First-principles data

r2SCAN run on GeSi7C2 (space group Imm2), at 1.5 GPa finished: volume = 15.6 Å³ per atom
r2SCAN run on Sc₄CoCu₂Ga (space group R3̄m, #166), +1.2% biaxial strain in the (10-10) plane finished: volume = 17.1 Å³ per atom
r2SCAN run on CsTaCl₆ (space group F4̄3m, #216) finished: shear modulus (Hill average) = 2.52 GPa, Young's modulus (Hill average) = 6.69 GPa, elastic constant C11 = 8.54 GPa, elastic constant C12 = 5.45 GPa, elastic constant C44 = 3.50 GPa
revTPSS run on ordered Si₀.₅Ge₀.₃₇₅Sn₀.₁₂₅ (space group Pmm2, #25) finished: volume = 22.9 Å³ per atom
HISS run on FeCo₃Pt (space group P2₁/m, #11) (remark: doubtful: the cells may be in different spin or electronic states, so their differences needn't come from the stated change) finished: net magnetic moment = 1.84 μB per atom
PBEsol+DMFT run on CrPt4Au3 (space group I4/mmm), on the lattice of CrPt4Cu3 finished: largest lasting moment of a d shell in the paramagnet = 2.891 μB, largest instantaneous moment of a d shell = 3.258 μB
r2SCAN+SOC run on HfZr₂CoNi₂Al₃ (space group Amm2, #38), -1% biaxial strain in the (001) plane finished: density of states within about 0.2 eV of the Fermi level = 0.609 states/eV per atom, energy relative to the unstrained cell = 2.366 meV/atom, mean in-plane stress, positive in tension = -2.355 GPa
PBEsol+DMFT run on Pd₃In (space group Pm3̄m, #221) finished: largest lasting moment of a d shell in the paramagnet = 0.032 μB, largest instantaneous moment of a d shell = 0.672 μB, mass enhancement of the quasiparticles = 1.052
SOGGA run on MnCr2Co5 (space group Cmmm) finished: volume = 10.1 Å³ per atom
HSE03+SOC run on PdO2F (space group C2221) finished: volume = 12.0 Å³ per atom
PET-OMAD-S (machine-learned potential) run on Nb₆Mo (space group R3̄, #148) finished: volume = 17.2 Å³ per atom
PBEsol run on BaRhSi (space group P2₁3, #198), -3% biaxial strain in the (110) plane finished: density of states within about 0.4 eV of the Fermi level = 0.668 states/eV per atom, energy relative to the unstrained cell = 9.550 meV/atom, mean in-plane stress, positive in tension = -1.890 GPa
HSE12 run on Y₂CoRu₂ (space group Immm, #71) finished: net magnetic moment = 0.38 μB per atom
HSE06 run on Sr₂NbN₃ (space group C2/c, #15), +2% biaxial strain in the (001) plane finished: lattice constant a = 6.133 Å, lattice constant b = 11.46 Å, lattice constant c = 12.40 Å, density = 4.732 g/cm³, mean distance to the nearest neighbour = 2.148 Å, shortest distance from Sr to its first shell of neighbours = 2.589 Å [observed: Sr2NbN3 (C2/c): a = 5.986, b = 11.227, c = 12.546 Å (cell quoted from ICSD 51028, on the paper's own axes)]
LMBJ run on Cu₂CdSiSe₃Te (space group Cm, #8) finished: mean electron effective mass = 0.17 electron masses
LDA+U run on MgV₂P₂O₁₀ (space group C2/m, #12) finished: calculated band gap = 2.17 eV
PBEsol run on ordered Ti₂Sn₀.₅Si₀.₅C (space group P6̄m2, #187) finished: volume = 13.6 Å³ per atom
PET-OMat-S (machine-learned potential) run on HfCr₃C₂N₂ (space group C2/m, #12) (remark: without LO-TO splitting) finished: highest zone-center phonon frequency = 671 cm⁻¹
HSE06 run on TiNbRu₂Co₂ (space group Imm2, #44), +1.5% biaxial strain in the (010) plane finished: density of states within about 0.2 eV of the Fermi level = 0.862 states/eV per atom, energy relative to the unstrained cell = 6.478 meV/atom, mean in-plane stress, positive in tension = 4.756 GPa
HSE06 run on Au₃InSn₃ (space group R3̄, #148) finished: formation energy = -0.04 eV per atom
PBEsol run on BeCd₂SeTe₂ (space group Imm2, #44), on the lattice of BeZn2SeTe2 finished: mean electron effective mass = 0.39 electron masses
r2SCAN0 run on SO₂ (space group Cc, #9) finished: calculated band gap = 5.43 eV
HSE06 run on BaNiO2 (space group Cmcm), +2.4% biaxial strain in the (100) plane, other dimensions held finished: mean distance to the nearest neighbour = 2.084 Å, shortest distance from Ni to its first shell of neighbours = 1.885 Å, longest distance from Ni to its first shell of neighbours = 1.885 Å
PET-OMat-S (machine-learned potential) run on TaRhCoZn (space group F-43m) (remark: doubtful: the cell is unstable against strain in DFT) finished: bulk modulus = 197 GPa
r2SCAN run on Co₃Ag₂Cu₂ (space group Cm, #8), at 15 GPa finished: density of states within about 0.2 eV of the Fermi level = 0.537 states/eV per atom, spin polarisation near the Fermi level = -54.87 %, largest spin moment on one atom = 1.964 μB
r2SCAN+D3(BJ) run on C₂F₆Hg₂O₆S₂ (space group P1̄, #2) finished: longest distance from F to its first shell of neighbours = 1.332 Å
PBEsol run on LaCdPTe (space group R3̄m, #166) finished: formation energy = -0.83 eV per atom
r2SCAN run on AgCoI4 (space group C2) finished: largest spin moment on one atom = 2.369 μB
N12 run on Co₃GaAl₂ (space group I4/mmm, #139), I4/mmm order with 67% unlike pairs finished: volume = 11.3 Å³ per atom
r2SCAN run on La₃TiAl₂O₉ (space group P3̄m1, #164), +1.5% biaxial strain in the (11-20) plane finished: lattice constant a = 5.470 Å, lattice constant c = 6.747 Å, density = 6.391 g/cm³, mean distance to the nearest neighbour = 2.052 Å, shortest distance from Al to its first shell of neighbours = 1.879 Å, longest distance from Al to its first shell of neighbours = 1.931 Å
PBEsol run on SrLaAgZn (space group Pm, #6) finished: volume = 28.1 Å³ per atom
HSE06 run on Ra2LaOsO6 (space group Fm-3m), +2% biaxial strain in the (001) plane finished: largest spin moment on one atom = 2.235 μB